Calculated properties

| Crystal | Space group | Case | Method | Calculated direct band gap [eV] | lab value |
|---|---|---|---|---|---|
| ordered Na0.5Li0.5TaO3 | R32, No. 155 | - | LAK | 3.710 | - |
| ordered PbHf0.5Zr0.5O3 | Fm-3m, No. 225 | - | PBE | 2.363 | - |
| AlInO3 | R3c, No. 161 | -0.8% biaxial strain in the (0001) plane | HSE06@PBE | 4.116 | - |
| Ga7P4As3 | R3 | - | HSE06@PBE | 2.123 | - |
| HfPtSe4 | P2/m, No. 10 | +2% biaxial strain in the (100) plane | HSE06 | 1.127 | - |
| rutile tin(IV) oxide | - | -3% uniaxial strain along [001] | PBEsol | 1.081 | SnO2 (P42/mnm): band gap 3.6 eV (n-type) |
| GeSc2Se2Te2 | I-4m2, No. 119 | -1.6% biaxial strain in the (001) plane | r2SCAN | 0.503 | - |
| zinc-blende aluminium antimonide | - | -3% uniaxial strain along [001] | GW (G0W0 from PBE) | 2.278 | unstrained AlSb (F-43m): smallest direct gap 2.27 eV (300 K) |
| BiSbTe3 | R3m, No. 160 | - | LAK | 0.251 | - |
| ordered In0.5Al0.5P0.5Sb0.5 | Pmm2, No. 25 | - | PBE | 0.315 | - |
| BaSnTi2O6 | P4mm, No. 99 | - | B3LYP | 3.783 | - |
| SbGaN2 | P3m1, No. 156 | - | HSE06 | 1.167 | - |
| Ca3Ga2O5Cl2 | I4/mmm, No. 139 | +2% uniaxial strain along [110] | PBE+D3(BJ) | 3.117 | - |
| PbCl2-type barium difluoride | - | - | PBE0@PBE | 9.810 | BaF2 (fluorite, Fm-3m): smallest direct gap 11.0 eV (single crystal, Γ15-Γ1 interband transition, above exciton peak, reflection spectra) |
| ordered ScIn0.5Al0.5O3 | P-6m2, No. 187 | at 16 GPa | HSE06 | 5.057 | - |
| AgCl (silver monochloride) | F-43m, No. 216 | - | r2SCAN | 1.529 | AgCl (Fm-3m): smallest direct gap 5.15 eV (single crystal, direct transition at zone centre) |
| wurtzite GaP | P63mc | - | RPBE | 1.333 | GaP (P63mc): band gap 2.19 eV (nanostructure, film, 10 K, photoluminescence excitation) |
| rock-salt TlCl | Fm-3m | - | HSE06@PBE | 2.876 | TlCl (Pm-3m): smallest direct gap 3.42 eV |
| La2ScAlSe6 | P4/mmm | - | vdW-DF2 | 0.915 | - |
| SrBr2 (strontium dibromide) | P4_2/mnm, No. 136 | on the lattice of CaBr2 | SCAN | 5.369 | - |
| CaHBr (calcium hydride bromide) | P6_3/mmc, No. 194 | on the lattice of CaHI | PBE | 3.760 | - |
| Sr2MgWO6 | I4/m | -1% biaxial strain in the (001) plane | PBE | 3.048 | unstrained Sr2MgWO6 (I4/m): optical gap 3.6 eV (at room temperature, from the onset of optical absorption) |
| Sr3MgNb2O9 (strontium magnesium niobate) | P-3m1, No. 164 | on the lattice of Ba3MgNb2O9 | HSE06@PBE | 4.779 | - |
| Ba2SnTiO6 | P4/mmm, No. 123 | -3% biaxial strain in the (001) plane, other dimensions held | HSE06 | 3.576 | - |